Task: estimate the PET-OMat-S (machine-learned potential) result for SrCoCO2 (space group P4/mmm).
Answer: Hill shear modulus 37.18 GPa, VRH Young's modulus 101.5 GPa, elastic stiffness coefficient c11 191.1 GPa, elastic stiffness coefficient c12 109.3 GPa, elastic stiffness coefficient c13 36.81 GPa and elastic stiffness coefficient c33 400.0 GPa

Q: What does PW91 give for Pt2NiCu9 (space group P4/mmm) ((110) in-plane biaxial strain of -3%)?
A: The energy relative to the unstrained structure is 18.29 meV/atom and the mean in-plane stress (negative in compression) is -7.887 GPa.

Task: estimate the DFT (LDA) result for a sheet of VSnSe4 (remark: doubtful).
Answer: largest single-site spin moment (m_max) 0.000 μB

Q: What does DFT-PBE give for MnCoPtNi (space group Pmmm)?
A: The DOS near EF (about ±0.2 eV) is 1.220 states/eV per atom, the average Fermi velocity is 2.485 10⁵ m/s, the spin polarisation in the vicinity of the Fermi level is -9.99 % and the largest single-site spin moment (m_max) is 3.208 μB.

Task: estimate the DFT-r2SCAN result for ZrTiWSi6 (space group P2) ((001) in-plane biaxial strain of +1.5%).
Answer: cell parameter a 4.847 Å, length of lattice vector b 6.688 Å, lattice parameter c 4.771 Å, density 6.080 g/cm³, mean NN distance 2.582 Å and minimum first-shell distance around W 2.594 Å

Task: estimate the MACE-MPA-0 (machine-learned potential) result for Sc5AlN6 (space group P2/m) (-1% strain applied along the [001] axis).
Answer: V/N 11 Å³/atom

Q: What does MACE-MPA-0 (machine-learned potential) give for KLuS2 (space group R-3m) (remark: without LO-TO splitting)?
A: The highest optical phonon frequency at Γ is 272 cm⁻¹.
As measured, KLuS2 (R-3m) has a highest zone-centre phonon of 287 cm⁻¹ (single crystal, 300 K, Raman).

Task: estimate the MACE-MPA-0 (machine-learned potential) result for a sheet of CdSnI4.
Answer: enthalpy of formation -0.7 eV per atom

Q: What does DFT-PBEsol give for GaAlP2 (space group R3m)?
A: The elastic stiffness coefficient c13 is 43.73 GPa, the elastic stiffness coefficient c33 is 170.0 GPa, the elastic stiffness coefficient c44 is 43.31 GPa, the polycrystalline Poisson's ratio ν (Hill average) is 0.260, the Vickers hardness predicted by an empirical model is 7.414 GPa and the longitudinal acoustic velocity (polycrystalline average) is 6.829 km s⁻¹.

Task: estimate the DFT-PBE result for Si5GeN8 (space group Pm) ((001) in-plane biaxial strain of +0.75%).
Answer: cell parameter a 7.777 Å, length of lattice vector b 2.977 Å, lattice parameter c 7.724 Å, density 3.490 g/cm³, mean NN distance 1.753 Å and minimum first-shell distance around Si 1.725 Å

Task: estimate the DFT-r2SCAN result for AlN (+1% strain applied along the [11-20] axis).
Answer: calculated band gap Eg 4.9 eV
Experiment gives unstrained AlN (P63mc) a band gap of 6.0 eV (direct).

Q: What does mBJ give for Sr2CdP2 (space group Ibam) (cell parameters taken from Sr2ZnP2)?
A: The CBM effective mass is 0.60 mₑ.

Task: estimate the DFT-PBE result for KNaH2Te2 (space group Pm).
Answer: enthalpy of formation -0.4 eV per atom

Q: What does DFT-PBE give for Se (space group P3121) (remark: doubtful: it relaxed to a cell whose proportions differ from the given one's by over 8%; without LO-TO splitting)?
A: The highest optical phonon frequency at Γ is 230 cm⁻¹.
As measured, Se (P3121) has a highest zone-centre phonon of 233 cm⁻¹ (trigonal, vibrational spectroscopy).

Task: estimate the SevenNet-l3i5 (machine-learned potential) result for Ga3Al3P4As2 (space group Pmm2) (+1% strain applied along the [010] axis).
Answer: energy relative to the unstrained structure 0.665 meV/atom and σ_uniaxial (tensile > 0) 0.980 GPa

Task: estimate the DFT-PBEsol result for TiBiFe2O6 (space group R3).
Answer: net magnetic moment μ 0.0 μB per atom